First-principles data

compound & symmetry & system & theory & remark & result & measured \\
\hline
tetragonal ordered Al$_{0.5}$Ga$_{0.5}$P & #115 & -3% biaxial strain in the (001) plane & PBEsol & - & average electron effective mass 0.36 m₀ & - \\
TiV3O8 & P2/m & - & SevenNet-0 (machine-learned potential) & - & G$_{H}$ 65.36 GPa; E$_{Hill}$ 178.6 GPa; Voigt-Reuss-Hill Poisson ratio ν$_{VRH}$ 0.366; polycrystalline P-wave velocity 8.421 km/s; polycrystalline shear wave velocity 3.868 km/s; Θ$_{D}$ (elastic) 594.2 K & - \\
B1 CeSb & - & +1% biaxial strain in the (001) plane & LDA & doubtful & electronic DOS in a window of about ±0.2 eV centered on the Fermi energy 2.397 states/eV per atom; spin polarization near the Fermi level 88.73 % & - \\
Ni2InSb & P21 & at 8 GPa & PBE & - & volume per atom 16 Å3/atom & - \\
hexagonal Y$_{2}$Ni$_{12}$As$_{7}$ & #174 & +2% biaxial strain in the (0001) plane, other dimensions held & PBE & - & mean nearest-neighbour (NN) spacing 2.442 Å; shortest Ni nearest-neighbour distance 2.302 Å; largest Ni–ligand distance in the first coordination shell 3.054 Å & - \\
orthorhombic B$_{7}$N$_{2}$P$_{3}$As$_{2}$ & #44 & - & PET-OMat-S (machine-learned potential) & - & bulk elastic modulus 170 GPa & - \\
MoIrSi & F-43m & - & MACE-MPA-0 (machine-learned potential) & - & volume per atom 17 Å3/atom & - \\
rhombohedral ScInGa$_{2}$O$_{6}$ & #146 & R3 order with 38% unlike pairs & PET-OMat-S+D3(BJ) (machine-learned potential) & - & volume per atom 11 Å3/atom & - \\
rhombohedral GeGa$_{2}$Te$_{4}$ & #166 & - & LDA & - & volume per atom 26 Å3/atom & - \\
tetragonal LaOF & - & - & PW91 & doubtful & reciprocal of the direction-averaged inverse hole effective mass 2.523 m₀ & - \\
TiSnS4 & P-3m1 & - & LDA & - & volume per atom 20 Å3/atom & - \\
monoclinic CdMnTe$_{2}$ & #8 & +1.5% shear strain between [100] and [010] & vdW-DF2 & - & magnetic moment 0.0 μB per atom & - \\
HfZrTiGeO8 & I-4 & +3% biaxial strain in the (001) plane, other dimensions held & PBE & - & mean nearest-neighbour (NN) spacing 1.915 Å; shortest Hf nearest-neighbour distance 2.172 Å; largest Hf–ligand distance in the first coordination shell 2.327 Å & - \\
tetragonal HfSiO$_{4}$ & #109 & - & AM05 & - & calculated band-gap energy 3.3 eV & HfSiO4 (amorphous): band gap = 6.0 eV \\
monoclinic ordered Ta$_{0.5}$Nb$_{0.5}$VO$_{5}$ & #6 & +1.2% biaxial strain in the (100) plane & AM05 & - & calculated lowest direct bandgap 1.756 eV & - \\
monoclinic LuInTa$_{2}$O$_{8}$ & #3 & -1.5% biaxial strain in the (001) plane & r²SCAN & - & largest O–ligand distance in the first coordination shell 2.150 Å; out-of-plane strain normal to (001) 1.231 % & - \\
Zr3TiSi4 & Pm & - & PET-OMAD-S (machine-learned potential) & - & bulk elastic modulus 138 GPa & - \\
tetragonal MgIn$_{3}$ & #139 & - & SevenNet-l3i5 (machine-learned potential) & - & volume per atom 26 Å3/atom & - \\
tetragonal BaFe2As2 & I4/mmm & +1% biaxial strain in the (001) plane & PET-OMAD-S (machine-learned potential) & - & volume per atom 19 Å3/atom & unstrained BaFe2As2 (I4/mmm): volume = 20.43 Å³/atom (293 K, diffraction) \\
trigonal Ir$_{2}$CoAl & #156 & - & PET-OMat-S (machine-learned potential) & - & bulk elastic modulus 224 GPa & - \\
cubic Zr$_{3}$Sc & #221 & - & PBE & - & calculated band-gap energy 0.0 eV & - \\
Cu2Sb-type MnAlGe & P4/nmm & -2% uniaxial strain along [001] & PBE & - & electronic DOS in a window of about ±0.2 eV centered on the Fermi energy 0.491 states/eV per atom; spin polarization near the Fermi level -44.66 %; largest local magnetic moment (spin contribution) 1.893 Bohr magnetons & unstrained MnAlGe (P4/nmm): ordered moment = 1.4 μB (powder, for Mn, neutron diffraction) \\
tetragonal InSc$_{2}$N$_{3}$ & #139 & on the lattice of YSc2N3 & PBE & - & second-order elastic constant C$_{33}$ 243.8 GPa; second-order elastic constant C$_{44}$ 127.6 GPa; Voigt-Reuss-Hill Poisson ratio ν$_{VRH}$ 0.215; polycrystalline P-wave velocity 7.227 km/s; polycrystalline shear wave velocity 4.355 km/s; Θ$_{D}$ (elastic) 614.5 K & - \\
rhombohedral Zr$_{5}$Al$_{2}$C$_{3}$ & #166 & +3% uniaxial strain along [11-20] & optB88-vdW & - & electronic DOS in a window of about ±0.2 eV centered on the Fermi energy 0.305 states/eV per atom & - \\
orthorhombic ordered Sn$_{0.5}$Si$_{0.5}$O$_{2}$ & #65 & -4.5% biaxial strain in the (100) plane, other dimensions held & MACE-MPA-0 (machine-learned potential) & - & total energy per atom referenced to zero strain 80.21 meV/atom; mean in-plane normal stress in the tension-positive convention -31.67 GPa & - \\
cubic Ba$_{2}$PdWO$_{6}$ & #225 & - & MACE-MPA-0 (machine-learned potential) & without LO-TO splitting & ω$_{max}$(Γ) 754 cm⁻¹ & - \\
rock-salt NbC & Fm-3m & -0.8% biaxial strain in the (001) plane & LDA & - & min. optical phonon freq. at Γ (imag. as negative) 539.9 cm⁻¹ & - \\
trigonal Cd$_{2}$AsCl & #156 & - & PBE+D3(BJ) & - & volume per atom 29 Å3/atom & - \\
monoclinic AuCu$_{3}$Ge$_{4}$ & #10 & - & PET-OMAD-S (machine-learned potential) & - & min. optical phonon freq. at Γ (imag. as negative) 30.69 cm⁻¹ & - \\
cubic RuW$_{7}$ & #229 & +1.6% uniaxial strain along [111] & CHGNet 0.3.0 (machine-learned potential) & - & volume per atom 16 Å3/atom & - \\
tetragonal Ba$_{3}$TaTi$_{2}$O$_{9}$ & #123 & - & LDA & doubtful: it includes the strain energy of another functional's geometry & E$_{f}$ -3.4 eV/atom & - \\
CsCl-type CoAl & - & - & PBEsol & - & electronic DOS in a window of about ±0.2 eV centered on the Fermi energy 0.408 states/eV per atom; G$_{H}$ 117.2 GPa; E$_{Hill}$ 292.7 GPa; second-order elastic constant C$_{11}$ 299.8 GPa; second-order elastic constant C$_{12}$ 141.8 GPa; second-order elastic constant C$_{44}$ 152.6 GPa & Young's modulus = 300 GPa \\